{"formula": "Mn5FeCo4", "sg": "P4/mmm", "xc": "DFT-r2SCAN", "remark": "doubtful", "volume per atom [Å^3/atom]": 11.6}
{"formula": "SrNiCu₂", "sg": "R3m, no. 160", "xc": "AM05", "volume per atom [Å^3/atom]": 18.6}
{"formula": "Heusler MnCo₂Sb", "sg": "Fm3̄m, no. 225", "xc": "DFT-PBEsol", "volume per atom [Å^3/atom]": 13.0}
{"formula": "L12 Ni₃Sn", "xc": "CHGNet 0.3.0 (machine-learned potential)", "volume per atom [Å^3/atom]": 13.0, "experiment": "volume 13.03 Å³/atom (diffraction)"}
{"formula": "VFePtPd", "sg": "I4̄m2, no. 119", "xc": "SevenNet-l3i5 (machine-learned potential)", "volume per atom [Å^3/atom]": 13.8}
{"formula": "Co3RhSb8", "sg": "P1", "xc": "DFT-r2SCAN", "volume per atom [Å^3/atom]": 20.6}
{"formula": "ordered Hf₀.₅Zr₀.₅CoNiIn", "sg": "P4̄m2, no. 115", "xc": "HSE12s", "remark": "doubtful", "volume per atom [Å^3/atom]": 16.4}
{"formula": "TlSbO₄", "sg": "Cmmm, no. 65", "xc": "DFT-PBEsol", "volume per atom [Å^3/atom]": 13.3}
{"formula": "IrRu₈", "sg": "I4/mmm, no. 139", "xc": "DFT-PBEsol", "volume per atom [Å^3/atom]": 13.4}
{"formula": "Rb3TeF", "sg": "Pm-3m", "xc": "DFT (LDA)", "volume per atom [Å^3/atom]": 30.5}
{"formula": "NbMoSe₄", "sg": "Cm, no. 8", "xc": "rev-vdW-DF2", "volume per atom [Å^3/atom]": 21.0}
{"formula": "LaAl₃O₆", "sg": "C2/c, no. 15", "xc": "r²SCAN+D3(BJ)-ATM", "volume per atom [Å^3/atom]": 12.9}
{"formula": "Zn2CuAl2Te6", "sg": "P1", "xc": "DFT-r2SCAN", "volume per atom [Å^3/atom]": 29.6}
{"formula": "Cd₂ZnWO₆", "sg": "P2₁/c, no. 14", "xc": "DFT-r2SCAN", "volume per atom [Å^3/atom]": 11.5}
{"formula": "zinc-blende gallium(III) nitride", "xc": "DFT-r2SCAN", "volume per atom [Å^3/atom]": 11.4, "experiment": "GaN (P63mc): volume 11.52 Å³/atom (diffraction)"}
{"formula": "Hf4Cu4Sn2Si2As3P", "sg": "Fmm2", "xc": "DFT-PBEsol", "volume per atom [Å^3/atom]": 16.3}